First-principles data

Formula, Symmetry, System, measured, Method, Remark, Result
rhombohedral CdS2Te3Zn4, R3m, (10-10) in-plane biaxial strain of +0.8%, -, MACE-MPA-0+D3(BJ) (machine-learned potential), -, "energy relative to the unstrained cell 0.842 meV/atom; mean in-plane stress, positive in tension 0.646 GPa"
trigonal Ir2MnSc2Sn, P-3m1, -, -, r²SCAN, -, volume 17.3 Å³/atom
Ti2WB6, R-3m, -, -, r²SCAN, -, formation energy -0.83 eV/atom
hexagonal CaGeIn, P6_3/mmc, -, -, GGA-PBEsol, -, lowest optical phonon at the zone centre (negative if imaginary) -64.74 cm⁻¹
Nb2VMn3, P4/mmm, +3% biaxial strain in the (110) plane, -, MACE-MPA-0 (machine-learned potential), -, volume 14.0 Å³/atom
trigonal Al2Fe3Ge, P-3m1, -, -, LDA (VWN), -, density of states within about 0.2 eV of the Fermi level 0.974 states/eV per atom; spin polarisation near the Fermi level -31.70 %; largest spin moment on one atom 0.332 μB
tetragonal AlPtTa, I4mm, -, -, GGA-PBEsol, -, volume 15.3 Å³/atom
cubic GaNY3, Pm-3m, uniaxial strain ε = -0.8% along [001], -, r²SCAN, -, volume 21.1 Å³/atom
orthorhombic Co2Hf2MoTa, Fmm2, -, -, HSE, -, volume 15.8 Å³/atom
gamma-triphosphorus pentanitride, Imm2, -, -, GGA-PBEsol, without LO-TO splitting, highest zone-center phonon frequency 1164 cm-1
trigonal Cd3Mg3S2Se4, P-3m1, -, -, GGA-PBEsol, -, density 5.362 g/cm³; mean distance to the nearest neighbour 2.719 Å; lattice constant a 3.866 Å; lattice constant c 18.91 Å; mean distance from the Mg site to its 6 nearest neighbours 2.727 Å
monoclinic Ag2InMnO4, C2/m, -, -, LDA, -, net magnetic moment 0.00 μB/atom
hexagonal Co2Hf3In3, P-62m, -, -, LDA, -, density of states within about 0.2 eV of the Fermi level 0.513 states/eV per atom
hexagonal GaLaPt, P6_3/mmc, -, -, r²SCAN, -, volume 22.8 Å³/atom
tetragonal CoNb2, I4/mcm, -, -, BLYP, -, computed band gap 0.00 eV
MgB2C2, I4/mcm, -, -, LDA, -, volume 8.8 Å³/atom
orthorhombic ISeY, Pmmn, (001) in-plane biaxial strain of -3%, -, optB88-vdW, -, volume 34.7 Å³/atom
Y3GaSe2, C2/m, -, -, GGA-PBEsol, -, density of states within about 0.4 eV of the Fermi level 0.276 states/eV per atom
L10 PtPd, P4/mmm, -, -, LDA, -, computed band gap 0.00 eV
ScCu4In, F-43m, -, -, GGA-PBEsol, -, volume 14.1 Å³/atom
orthorhombic FeNbW, Imma, -, -, PET-OMat-S (machine-learned potential), -, volume 15.2 Å³/atom
hcp manganese, P6_3/mmc, -, Mn (I-43m): Debye temperature 410 K (compiled low-temperature limit), GGA-PBEsol, -, elastic Debye temperature 589.1 K
hexagonal AlNb2, P6_3/mmc, -, -, HSE, -, density of states within about 0.2 eV of the Fermi level 0.539 states/eV per atom
beta-cristobalite silica, I-42d, -, "SiO2 (quartz, P3121): formation enthalpy -217.5 kcal/mol (298 K)", GGA-PBEsol, -, formation energy -2.87 eV/atom